First-principles data

Compound & Theory & Density of states N(E) averaged over approximately E$_F$ ± 0.2 eV [states/eV per atom] & Average band velocity magnitude at E$_F$ [10⁵ m/s] & Intraband plasma frequency ω$_p$ (isotropic average) [eV] & Directionally averaged resistivity–mean free path product [10⁻¹⁶ Ω m²] & experimental value \\
\hline
bcc tungsten & PBEsol & 0.456 & 8.199 & 7.771 & 7.949 & plasma energy = 6.2 eV (295 K, Drude fit); W (Im-3m): product of resistivity and mean free path = 10.1 10⁻¹⁶ Ω m² (film, by Fuchs' model, Fuchs-Sondheimer fit of resistivity against thickness) \\